Simulation summary

(001)-oriented AgIn₃Sb₂Se₂ surface (P4̄m2); r2SCAN+rVV10; ionization energy: 5.57 eV
Nb₄O₁₂SrV (P1); r2SCAN+U; shear modulus: 53 GPa; Young's modulus: 136 GPa
CuInSe₄Zn₂ (I4̄2m); a model fitted to full electron-phonon transport (PBEsol, on bands fitted to HSE06's); best power factor with electrons, as a mean over directions, by a model fitted to full matrix elements: 11 μW/(cm K²)
Hf₂Zn (I4/mmm); r2SCAN meta-GGA; volume: 19.5 Å³ per atom
Ba₄GeP₄ (P4̄3n); HSE06 hybrid DFT; calculated band gap: 1.67 eV
WZ gallium arsenide; r2SCAN with the gap of HSE06, with independent particles; highest principal long-wave refractive index: 3.23; energy of the single oscillator that stands for its dispersion: 4.2 eV
As₃Ga₄N (P4̄3m); r2SCAN meta-GGA; formation energy: -0.28 eV per atom
BaO₁₁Zr₅ (P2₁/c); r2SCANh; volume: 14.7 Å³ per atom
Ga₄HgSb₄Te (R3m); HSE06 hybrid DFT; calculated least direct gap: 0.57 eV
Ti3O4 (I4/mmm); r2SCAN meta-GGA; formation energy: -3.01 eV per atom
AgIn₃Sb₂Te₂ (P4̄m2); HSE06+D3; formation energy: -0.20 eV per atom
bismuth ruthenate (Bi₂Ru₂O₇) (Fd3̄m); r2SCAN meta-GGA; density: 8.82 g/cm³; energy above competing phases: 8 meV/atom; cohesive energy: 4.59 eV/atom; states at Fermi level: 0.24 per eV per atom
C15 TaV₂ (Fd3̄m); r2SCAN meta-GGA; width of the hyperbolic range of photon energy: 0.00 eV; chroma C*: 1; lightness L*: 83.8; redness a*: -1; yellowness b*: -1; least plasma energy over polarisations: 3.33 eV
Ca2ZnN2 (I4/mmm); HSE06 hybrid DFT; calculated band gap: 1.65 eV; vs observed: band gap = 1.6 eV (crystalline Ca2ZnN2, powder)
GaSiO3 (I41/a); r2SCANh; calculated least direct gap: 4.37 eV; calculated band gap with spin-orbit coupling: 4.35 eV; density: 3.08 g/cm³; energy above competing phases: 134 meV/atom
La₄O₁₂Ti₃ (R3̄); DFT (PBEsol); formation energy: -3.43 eV per atom
bismuth sulfide (Bi₂S₃) (R3̄m); HSE06 hybrid DFT; calculated band gap: 1.34 eV; vs observed: Bi2S3 (orthorhombic, Pnma): band gap = 1.25 eV
AsInSe (Pnma); a photodiode's simulation (drift-diffusion, with HSE06's gap and AMSET on r2SCAN's bands); photodiode bandwidth: 8.69 GHz; bandwidth-efficiency product: 8.69 GHz; saturation current density: 574.5 A/cm²; quantum efficiency at 670 nm: 100 %
CoMgO₁₂P₃Ti (R3c); r2SCAN+U; largest atomic moment: 3.05 μB; magnetisation: 0.00 T; lead of parallel spins over the best other order: -27 meV per magnetic atom
Ba₂CuS₃ (Immm); r2SCAN meta-GGA; volume: 26.9 Å³ per atom
wurtz-stannite CdGeLi₂O₄; r2SCAN meta-GGA; bulk modulus: 83 GPa
InTi₂ (P3̄m1); r2SCAN meta-GGA; shear modulus: 54 GPa; Young's modulus: 139 GPa
potassium gadolinium molybdate (KGdMo₂O₈) (P1̄); r2SCAN+U (remark: the magnetic order is undecided); magnetic moment: 0.00 μB per atom
PrCuCd (P-62m); r2SCAN meta-GGA; shear modulus: 22 GPa; Young's modulus: 60 GPa
Sr6CdZr(BO3)6 (R-3); harmonic phonons in HSE06 (as a correction to r2SCAN's); mean phonon frequency by HSE06: 464 cm⁻¹; zero-point energy by HSE06: 86.2 meV per atom; lowest phonon among the waves that double the cell (negative if imaginary) by HSE06: 55 cm⁻¹; top of the phonon spectrum by HSE06: 1397 cm⁻¹; root-mean-square displacement of Sr along one axis at 0 K by HSE06: 0.043 Å; mean force constant of Sr by HSE06: 105 N/m
BaDy₂O₅Pd (P4/mbm); HSE06 hybrid DFT; density: 8.72 g/cm³; energy above competing phases: 25 meV/atom
Mg₂O₉V₄ (P1̄); r2SCAN+U; magnetic moment: 0.40 μB per atom
Cs2Ce2Se5 (Cmce); r2SCAN+rVV10; density: 5.56 g/cm³; energy above competing phases: 45 meV/atom; cohesive energy: 4.42 eV/atom
CrFe₃O₁₆V₄ (C2); derived from displacements and Berry phases for the dielectric response (r2SCAN+U); lowest polar vibration: 194 cm⁻¹
stishovite (silica) (P4₂/mnm); r2SCAN meta-GGA; volume: 7.8 Å³ per atom; vs observed: volume = 7.77 Å³/atom (diffraction)
CaO₈SrW₂ (I4̄); PBE0; band gap by PBE0: 6.65 eV
CaIn₆Pt₄ (I4̄2m); r2SCAN meta-GGA; volume: 22.2 Å³ per atom